* HfZr2TiO8 [Pm], +0.5% uniaxial strain along [001]: GGA-PBEsol theoretical smallest direct gap 3.586 eV
* Ag$_6$ScAl$_5$O$_{12}$ [P$\bar{3}$1m]: r²SCAN theoretical smallest direct gap 2.065 eV
* Ga6Al2P7As [P3m1], +2.25% biaxial strain in the (0001) plane: GGA-PBEsol theoretical smallest direct gap 0.901 eV
* Ca2FeH6 [Fm-3m], on the lattice of Ca2OsH6: GGA-PBEsol theoretical smallest direct gap 1.239 eV
* Ca$_3$SSe$_2$ [P$\bar{6}$m2]: r2SCAN+D4 theoretical smallest direct gap 3.091 eV
* W$_3$MoS$_8$ [P$\bar{6}$m2], +2.4% uniaxial strain along [0001]: B3LYP theoretical smallest direct gap 2.522 eV [experiment: Mo0.25W0.75S2 (alloy, P63/mmc): band gap = 2.27 eV (1 layer, 300 K, scanning tunnelling spectroscopy)]
* InGaSe$_2$ [I222]: TASK theoretical smallest direct gap 0.679 eV
* wurtzite CdTe [P6$_3$mc]: r2SCANh theoretical smallest direct gap 1.617 eV [experiment: CdTe (P63mc): band gap = 1.47 eV (film, UV-Vis absorption)]
* BaSr$_2$O$_3$ [P$\bar{3}$m1], -1% uniaxial strain along [0001]: HSE06@PBE theoretical smallest direct gap 4.298 eV
* trigonal Se, -0.8% biaxial strain in the (10-10) plane: PBE+D3(BJ) theoretical smallest direct gap 0.543 eV [experiment: unstrained Se (P3221): smallest direct gap = 1.95 eV (at an unstated temperature)]
* MgZnTe2 [Cm]: r²SCAN theoretical smallest direct gap 2.137 eV
* Zn$_2$SSe [R3m], at 1 GPa: PBE+D3 theoretical smallest direct gap 1.605 eV
* SnGeTe$_2$, 2D form: LDA theoretical smallest direct gap 0.727 eV
* Al3InP4 [P-43m], +1% biaxial strain in the (001) plane, other dimensions held: B3LYP theoretical smallest direct gap 3.110 eV
* Cs$_3$TiF$_7$ [P4/mbm], +2.4% biaxial strain in the (001) plane: BLYP theoretical smallest direct gap 3.078 eV
* SnS$_2$, 2D form: GGA-PBEsol theoretical smallest direct gap 1.801 eV
* ZrSnO4 [Cmmm], -2% biaxial strain in the (010) plane: GW (G₀W₀@LDA) theoretical smallest direct gap 4.283 eV
* Ge4SSe2Te [Pm]: HSE06@PBE theoretical smallest direct gap 1.121 eV
* Mg5Se2Te3 [Cm]: GGA-PBEsol theoretical smallest direct gap 2.098 eV
* zinc-blende BP [F-43m]: AM05 theoretical smallest direct gap 3.314 eV [experiment: BP (F-43m): smallest direct gap = 4.25 eV (film, photo- and electroreflectance)]
* Ge$_2$HfSiN$_4$O$_2$ [P1], +2% uniaxial strain along [010]: GGA-PBE theoretical smallest direct gap 2.734 eV
* Li$_2$BiF$_5$ [I4/m]: HSE06@PBE (remark: doubtful: the cell may not be fully relaxed) theoretical smallest direct gap 5.343 eV
* WAlCrN$_3$ [R32]: HSE03 (remark: doubtful: the k-points may have missed a band edge, or a crossing of bands) theoretical smallest direct gap 0.937 eV
* ZnSiO$_3$ [C2/m], -2.25% uniaxial strain along [010], other dimensions held: GGA-PBEsol theoretical smallest direct gap 2.887 eV